Calculated properties

hexagonal Ti2AlO (space group P63/mmc); r²SCAN; ρ: 4.50 g/cm3; signed distance to the hull of all other phases (positive above): 64 meV/atom; cohesion energy: 5.55 eV per atom; DOS at the Fermi level: 0.60 per eV per atom
trigonal WNiP8 (space group P-31c); r²SCAN; magnetization M: 0.0 μB/atom
Zr4CuSi (space group P4/mcc); r²SCAN; mean atomic volume: 19 A^3/atom
α-Ta2C (space group P-3m1); r2SCAN+rVV10; shear elastic modulus: 152 GPa; E: 385 GPa
Zr2Ge (space group I4/mcm), (111) surface; LDA; surface energy γ: 2.2 J m-2
2H-BaMnO3 (space group P63/mmc); HSE06; largest site-resolved magnetic moment: 2.54 μ_B; magnetization: 0.00 T; magnetic energy difference ΔE = E_other − EFM (lowest-energy other order): -117 meV per magnetic atom; vs experiment: ordered moment 1.31 μB (for Mn, 1.7 K, neutron powder diffraction)
orthorhombic Cs2AgNbS4 (space group Fddd); DD-RSH-CAM with spin-orbit coupling; theoretical energy gap: 4.3 eV
orthorhombic Tm2Rh3Al9H2 (space group Cmcm), no spin; r²SCAN; formation energy: -0.8 eV per atom
Ta3AlB8 (space group P6/mmm); r²SCAN; ρ: 10.09 g/cm3; signed distance to the hull of all other phases (positive above): 87 meV/atom; cohesion energy: 6.94 eV per atom; DOS at the Fermi level: 0.23 per eV per atom
La7Ag8ScO16 (space group P-1); r2SCANh; mean atomic volume: 19 A^3/atom
monoclinic Ba2Cu2S3 (space group C2/m); DD-r2SCANH with spin-orbit coupling; smallest vertical gap relative to the band gap Eg, both from DD-r2SCANH: 0.54 eV
triclinic PbCuAsO4 (space group P-1), neutral O vacancy defect, O-rich; r²SCAN; formation energy: 2.4 eV
monoclinic ZnV2O6(100) surface (space group C2/m); r²SCAN; surface energy γ: 0.7 J m-2
Ti3AlC2 (space group P63/mmc), no spin; r²SCAN; formation energy: -0.9 eV per atom
tetragonal Y5CuTe4(001) surface (space group I4/m); RPBE; H adsorption energy (RPBE): -0.71 eV
monoclinic Ba3TlN(110) surface (space group C2/m); r²SCAN; surface energy γ: 0.3 J m-2